Computed values

[optB86b-vdW] ThRh3 (space group Pm-3m): cell parameter a = 4.102 angstrom [measured: a = 4.148 Å (L1_2)]
[PBE0] HoAu₃ (space group Pmmn, #59): cell parameter a = 5.003 angstrom, length of lattice vector b = 6.150 angstrom, cell parameter along the c axis = 5.092 angstrom [measured: a = 4.966, b = 6.06, c = 5.086 Å (diffraction, on the paper's own axes)]
[rVV10] bcc Rb: cell parameter a = 5.470 angstrom [measured: a = 5.61 Å (bcc)]
[LAK] Dy₄GaSbS₉ (space group Aea2, #41): cell parameter a = 13.632 angstrom, length of lattice vector b = 14.065 angstrom, cell parameter along the c axis = 14.304 angstrom [measured: a = 13.476, b = 13.81, c = 14.011 Å (293 K, diffraction, on the paper's own axes)]
[r²SCAN+D4] CdIn₂S₄ (space group Fd3̄m, #227): cell parameter a = 10.878 angstrom [measured: a = 10.854 Å (powder X-ray diffraction)]
[MS2] Zn₃P₂S₈ (space group P4̄n2, #118): cell parameter a = 7.841 angstrom, cell parameter along the c axis = 9.039 angstrom [measured: a = 7.823, c = 9.053 Å (diffraction)]
[rVV10] Ni₂TiIn (space group Fm3̄m, #225): cell parameter a = 6.153 angstrom [measured: a = 6.098 Å (X-ray diffraction)]
[BEEF-vdW] cristobalite-type BPO₄ (space group I4̄, #82): cell parameter a = 4.398 angstrom, cell parameter along the c axis = 6.706 angstrom [measured: a = 4.334 Å (high-cristobalite type)]
[B3LYP] Ag₂VI₃O₁₁ (space group Pbca, #61): cell parameter a = 7.267 angstrom, length of lattice vector b = 36.317 angstrom, cell parameter along the c axis = 8.252 angstrom
[BEEF-vdW] zinc-blende CuCl (space group F-43m): cell parameter a = 5.510 angstrom [measured: a = 5.406 Å (γ, cubic, 298 K)]
[HSE06+D3] BaCuSeF (space group P4/nmm): cell parameter a = 4.170 angstrom, cell parameter along the c axis = 8.987 angstrom [measured: a = 4.239, c = 9.122 Å]
[rVV10] Ag2MoI4O14 (space group C2/c): cell parameter a = 12.487 angstrom, length of lattice vector b = 5.751 angstrom, cell parameter along the c axis = 17.608 angstrom, β = 98.67 deg
[HSE06] HfAu₃ (space group Pmmn, #59): cell parameter a = 4.848 angstrom, length of lattice vector b = 6.038 angstrom, cell parameter along the c axis = 4.914 angstrom
[PBE] Rb(H2SeO3)(HSeO3) (space group P212121): cell parameter a = 6.092 angstrom, length of lattice vector b = 6.568 angstrom, cell parameter along the c axis = 18.302 angstrom [measured: a = 5.899, b = 6.243, c = 17.909 Å (diffraction, on the paper's own axes)]
[revPBE+D3] Cs₂HgSe₂ (space group Pbam, #55): cell parameter a = 8.305 angstrom, length of lattice vector b = 10.449 angstrom, cell parameter along the c axis = 4.778 angstrom [measured: a = 8.185, b = 10.33, c = 4.711 Å (single crystal, 100 K, single-crystal X-ray diffraction, on the paper's own axes)]
[PBE0] RbPb2Cl5 (space group P21/c): cell parameter a = 9.037 angstrom, length of lattice vector b = 8.216 angstrom, cell parameter along the c axis = 12.722 angstrom, β = 90.41 deg
[PBE0] β-Mg₂Si: cell parameter a = 6.331 angstrom [measured: a = 6.338 Å (cubic)]
[vdW-DF-cx] Fe₂Ge₃ (space group P4̄c2, #116): cell parameter a = 5.477 angstrom, cell parameter along the c axis = 8.870 angstrom [measured: a = 5.599, c = 8.953 Å (single crystal, 298 K, single-crystal X-ray diffraction)]
[OFR2] Ag (space group Fm-3m): cell parameter a = 4.066 angstrom [measured: a = 4.085 Å (fcc)]
[RPBE] RbCuZrSe₃ (space group Cmcm, #63): cell parameter a = 3.979 angstrom, length of lattice vector b = 16.066 angstrom, cell parameter along the c axis = 10.371 angstrom [measured: a = 3.895 Å (single crystal, 293 K, single-crystal X-ray diffraction, on the paper's own axes)]
[r²SCAN-L] Co3S4 (space group Fd-3m): cell parameter a = 9.465 angstrom [measured: a = 9.399 Å (cubic)]
[LDA] V₄O₇ (space group P1̄, #2): cell parameter a = 5.305 angstrom, length of lattice vector b = 6.570 angstrom, cell parameter along the c axis = 6.992 angstrom, unit cell angle ∠(b, c) = 64.03 deg, β = 69.16 deg, angle between the a and b axes = 73.55 deg [measured: a = 5.504 Å (four-circle X-ray diffraction, on the paper's own axes)]
[optB88-vdW] LaAu (space group Pnma, #62): cell parameter a = 7.573 angstrom, length of lattice vector b = 4.889 angstrom, cell parameter along the c axis = 5.969 angstrom [measured: a = 7.605 Å (single crystal, 295 K, single-crystal X-ray diffraction, on the paper's own axes)]
[BLYP] Hf₂Au (space group I4/mmm, #139): cell parameter a = 3.295 angstrom, cell parameter along the c axis = 11.860 angstrom [measured: a = 3.231, c = 11.606 Å (diffraction)]